r2SCAN meta-GGA predicts that NiCuIn4 (P4/mmm) (on the lattice of NiAuIn4) has a lowest optical phonon at the zone centre (negative if imaginary) of 62.61 cm⁻¹.

r2SCAN meta-GGA gives AgScTe2 (No. 115) a lowest optical phonon at the zone centre (negative if imaginary) of 31.07 cm⁻¹, a mean lattice thermal conductivity at 300 K of 0.838 W/(m K), a lattice thermal conductivity across the c axis at 300 K of 0.871 W/(m K) and a mean lattice thermal conductivity at 300 K with a single isotope of each element of 0.840 W/(m K).

HSE06 hybrid DFT gives L21 TaNi2Ga a lowest optical phonon at the zone centre (negative if imaginary) of 149.3 cm⁻¹.

MACE-MPA-0 (machine-learned potential) predicts that VRu5 (No. 65) has a lowest optical phonon at the zone centre (negative if imaginary) of 112.0 cm⁻¹.

DFT (PBEsol) gives dicalcium diarsenate (No. 2) a lowest optical phonon at the zone centre (negative if imaginary) of 63.53 cm⁻¹, a mean electronic relative permittivity of 3.380 and a long-wavelength refractive index (mean over directions) of 1.838.

HSE06 hybrid DFT gives YAgNi (Imma) (remark: doubtful: it relaxed to a cell whose proportions differ from the given one's by over 8%) a lowest optical phonon at the zone centre (negative if imaginary) of -69.23 cm⁻¹.

r2SCAN meta-GGA predicts that Mg2Zn3S4Te (R3m) (+1.5% biaxial strain in the (0001) plane, other dimensions held) has a lowest optical phonon at the zone centre (negative if imaginary) of 32.87 cm⁻¹.

r2SCAN meta-GGA gives LaGe5 (No. 71) (+1.5% (100) biaxial strain) a lowest optical phonon at the zone centre (negative if imaginary) of 71.17 cm⁻¹.

rVV10 gives TiMnTe4 (No. 164) ([11-20], [0001] shear strain component = +2.25%) a lowest optical phonon at the zone centre (negative if imaginary) of 21.88 cm⁻¹.

rVV10 gives CrRh3 (No. 221) a lowest optical phonon at the zone centre (negative if imaginary) of 160.6 cm⁻¹.

rVV10 gives NiPSe3 (C2/m) (+3.6% biaxial strain in the (001) plane, other dimensions held) (remark: not the ground state) a lowest optical phonon at the zone centre (negative if imaginary) of 64.54 cm⁻¹.

HSE06 hybrid DFT predicts that PbRuTeO6 (P312) (at 5 GPa) has a lowest optical phonon at the zone centre (negative if imaginary) of 84.97 cm⁻¹.

HSE06 hybrid DFT predicts that KO2Cl (C2/c) has a lowest optical phonon at the zone centre (negative if imaginary) of 34.33 cm⁻¹.

DFT (PBEsol) predicts that Ba2PtH4 (No. 139) has a lowest optical phonon at the zone centre (negative if imaginary) of 61.91 cm⁻¹, a mean electronic relative permittivity of 7.372 and a long-wavelength refractive index (mean over directions) of 2.715.

r2SCAN meta-GGA gives SrCu2SiSe4 (No. 121) (lattice fixed to that of CaCu2SiSe4) a lowest optical phonon at the zone centre (negative if imaginary) of 18.60 cm⁻¹.

r2SCAN meta-GGA gives Mg2ScTaO6 (No. 146) (ε_biax = +1.5% in the (0001) plane, all other strains zero) a lowest optical phonon at the zone centre (negative if imaginary) of 188.9 cm⁻¹, a mean electronic relative permittivity of 4.009, a long-wavelength refractive index (mean over directions) of 2.002 and a birefringence (extraordinary less ordinary index) of -0.040.

DFT (PBEsol) gives aluminium arsenide (No. 136) (uniaxial strain ε = -2.4% along [110]) a lowest optical phonon at the zone centre (negative if imaginary) of 19.62 cm⁻¹, a mean lattice thermal conductivity at 300 K of 20.31 W/(m K), a lattice thermal conductivity across the c axis at 300 K of 17.14 W/(m K), a lattice thermal conductivity along the c axis at 300 K of 26.65 W/(m K) and a mean lattice thermal conductivity at 300 K with a single isotope of each element of 20.31 W/(m K). As measured, unstrained AlAs (F-43m) has a thermal conductivity of 84 W/(m K) (bulk, approximate value) and a thermal conductivity of 91 W/(m K) (300 K, handbook value).

PET-MAD-S 1.6 (machine-learned potential) gives ScGaN2 (P3m1) (-4.5% uniaxial strain along [1-100], other dimensions held) a lowest optical phonon at the zone centre (negative if imaginary) of 138.0 cm⁻¹.

PET-MAD-S 1.6 (machine-learned potential) predicts that AgCd2Ga (R3m) (on the lattice of AgZn2Ga) has a lowest optical phonon at the zone centre (negative if imaginary) of 81.00 cm⁻¹.

SevenNet-l3i5+D3(BJ) (machine-learned potential) predicts that BiRhI6 (No. 5) (uniaxial strain ε = -1.5% along [100]) has a lowest optical phonon at the zone centre (negative if imaginary) of 29.95 cm⁻¹.

DFT (PBEsol) predicts that HfTiAg4Al2 (No. 187) has a lowest optical phonon at the zone centre (negative if imaginary) of 77.97 cm⁻¹.

PET-OMat-S (machine-learned potential) gives KNaTl2Si2 (No. 99) a lowest optical phonon at the zone centre (negative if imaginary) of 58.14 cm⁻¹.

SevenNet-0+D3(BJ) (machine-learned potential) predicts that CaHfSiO5 (C2/c) has a lowest optical phonon at the zone centre (negative if imaginary) of -34.84 cm⁻¹.

PET-OMat-S (machine-learned potential) predicts that ZnPb2Br5Cl (No. 8) has a lowest optical phonon at the zone centre (negative if imaginary) of -58.30 cm⁻¹.

DFT (PBEsol) predicts that CsK2InCl6 (No. 146) has a lowest optical phonon at the zone centre (negative if imaginary) of 40.44 cm⁻¹.

rVV10 gives Sn3Se4Te2 (No. 164) (+1.6% strain along [11-20], no Poisson relaxation) a lowest optical phonon at the zone centre (negative if imaginary) of 17.69 cm⁻¹.

DFT (PBEsol) gives AgCNS (No. 58) (+0.75% (001) biaxial strain) a lowest optical phonon at the zone centre (negative if imaginary) of 18.38 cm⁻¹.

DFT (PBEsol) gives BaCaMg (No. 107) (-1% (110) biaxial strain) a lowest optical phonon at the zone centre (negative if imaginary) of 91.44 cm⁻¹.

DFT (PBEsol) predicts that Al3PAsSb (No. 8) has a lowest optical phonon at the zone centre (negative if imaginary) of 46.04 cm⁻¹.

DFT (PBEsol) predicts that LaAg2GeSi (No. 107) (+1.2% (001) biaxial strain) has a lowest optical phonon at the zone centre (negative if imaginary) of 73.46 cm⁻¹.

DFT (PBEsol) gives RbBeP (No. 187) a lowest optical phonon at the zone centre (negative if imaginary) of 105.9 cm⁻¹.

r2SCAN+D3(BJ) predicts that Sc2H2IBr3 (P3m1) has a lowest optical phonon at the zone centre (negative if imaginary) of 18.27 cm⁻¹.